Computed values

We ran SCAN on IrCoAl2 in #123 and found that its density of states within about 0.2 eV of the Fermi energy is 0.223 states/eV per atom, its ⟨vF⟩ is 6.264 10⁵ m/s, its spin polarization ratio near the Fermi energy is 35.13 % and its largest single-site spin moment (m_max) is 0.649 μB.
We ran HSE06 hybrid DFT on CoPd4Zn in #123 (external pressure of 12 GPa) and found that its density of states within about 0.2 eV of the Fermi energy is 0.284 states/eV per atom, its spin polarization ratio near the Fermi energy is -29.14 % and its largest single-site spin moment (m_max) is 2.422 μB.
When Ba2Pd6GaAs in R-3m is calculated with DFT (PBEsol) (remark: doubtful: the average over energy may be far from the value at the Fermi level itself, and can even change the other way), the density of states within about 0.2 eV of the Fermi energy is 0.325 states/eV per atom.
We ran r2SCAN meta-GGA on Cr2Fe5Pd3 in #10 (+2.25% shear deformation between [001] and [010]) (remark: doubtful: the cells may be in different spin or electronic states, so their differences needn't come from the stated change) and found that its density of states within about 0.2 eV of the Fermi energy is 0.798 states/eV per atom, its spin polarization ratio near the Fermi energy is -1.38 %, its largest single-site spin moment (m_max) is 3.193 μB and its energy relative to the unstrained structure is 140.9 meV/atom.
When Y3CuSe6 in #2 (under uniaxial strain of +2% in the [001] direction) is calculated with DFT (PBEsol), the density of states within about 0.2 eV of the Fermi energy is 0.239 states/eV per atom, the energy relative to the unstrained structure is 1.661 meV/atom and the axial stress under uniaxial loading (tensile positive) is 0.993 GPa.
We ran r2SCAN meta-GGA on IrPtNi2Al4 in #107 (under uniaxial strain of +3% in the [110] direction) and found that its density of states within about 0.2 eV of the Fermi energy is 0.454 states/eV per atom, its energy relative to the unstrained structure is 2.323 meV/atom and its axial stress under uniaxial loading (tensile positive) is 1.426 GPa.
We ran r2SCAN meta-GGA on Mg3Y2Co2 in #12 and found that its density of states within about 0.2 eV of the Fermi energy is 0.677 states/eV per atom.
When La2Ni2SnSiAs2 in P4mm (+1% biaxial strain in the (001) plane) is calculated with HISS+SOC, the density of states within about 0.2 eV of the Fermi energy is 0.436 states/eV per atom.
Measurements on NpS (Fm-3m) find an ordered moment of 0.7 μB (for Np). When NpS in Fm-3m is calculated with DFT (PBEsol), the density of states within about 0.2 eV of the Fermi energy is 2.951 states/eV per atom, the ⟨vF⟩ is 1.154 10⁵ m/s, the spin polarization ratio near the Fermi energy is 78.69 % and the largest single-site spin moment (m_max) is 3.539 μB.
We ran r2SCAN meta-GGA on Ta2NiPt in #25 (external pressure of 2 GPa) and found that its density of states within about 0.2 eV of the Fermi energy is 0.929 states/eV per atom and its ⟨vF⟩ is 3.269 10⁵ m/s.
We ran OFR2 on IrSb2 in #225 and found that its density of states within about 0.2 eV of the Fermi energy is 0.467 states/eV per atom and its ⟨vF⟩ is 7.117 10⁵ m/s.
We ran r2SCAN+SOC on Cd2HgSeTe2 in Imm2 (on the lattice of Pb2HgSeTe2) (remark: doubtful: a control may not isolate what it is meant to, or may not be quite as described) and found that its density of states within about 0.2 eV of the Fermi energy is 0.460 states/eV per atom.
When Ta3HgN in #63 is calculated with SOGGA11, the density of states within about 0.2 eV of the Fermi energy is 0.430 states/eV per atom.
When Ag7Cu in #123 (+2% (110) biaxial strain) is calculated with mBEEF, the density of states within about 0.2 eV of the Fermi energy is 0.273 states/eV per atom.
In the lab, NiFe (alloy, Fm-3m) shows an ordered moment of 2.6 μB (for Fe, neutron diffuse scattering). When tetrataenite (NiFe) is calculated with r2SCAN meta-GGA, the density of states within about 0.2 eV of the Fermi energy is 0.617 states/eV per atom, the ⟨vF⟩ is 5.109 10⁵ m/s, the spin polarization ratio near the Fermi energy is -53.20 %, the largest single-site spin moment (m_max) is 2.953 μB and the ΔE relative to P42/mmc is -18.83 meV/atom.
We ran DFT (PBEsol) on SrIr2Si2 in #139 and found that its density of states within about 0.2 eV of the Fermi energy is 0.277 states/eV per atom, its Hill-averaged shear modulus GH is 93.76 GPa, its polycrystalline Young's modulus (Hill) is 225.6 GPa, its elastic stiffness coefficient c11 is 287.3 GPa, its elastic stiffness coefficient c12 is 109.5 GPa and its elastic stiffness coefficient c13 is 63.94 GPa.